Calculated properties

In the lab, MnN (I4/mmm) shows a = 2.994, c = 4.175 Å (synchrotron powder X-ray diffraction). r2SCAN meta-GGA predicts that theta-MnN in I4/mmm has a unit-cell parameter a of 2.976 Å, a unit cell dimension c of 4.145 Å, a mass per unit volume of 6.235 g/cm^3, a mean nearest-neighbour distance of 2.073 Å, a minimum first-shell coordination distance d_min of N of 2.073 Å and a longest N bond length in the first coordination shell of 2.105 Å. HSE06 hybrid DFT predicts that Tl₃VSe₄ in I-43m has a unit-cell parameter a of 7.871 Å, a mass per unit volume of 6.673 g/cm^3 and a mean nearest-neighbour distance of 2.621 Å.